Q: What does r2SCAN give for GdRu15RhGe15 [R3]?
A: The volume is 14.7 Å³ per atom.

Q: What does r²SCAN+rVV10 give for magnesium carbonate (MgCO3) [Cmcm]?
A: The volume is 9.5 Å³ per atom.
When MgCO3 (R-3c) is measured, the volume is 9.31 Å³/atom (diffraction).

Q: What does HSE06 give for MnFe2S4 [I-4]?
A: The computed least direct gap is 2.37 eV.

Task: estimate the r2SCAN result for K2Dy2Cu4Sc2S9 [C2/m].
Answer: energy of formation -1.61 eV per atom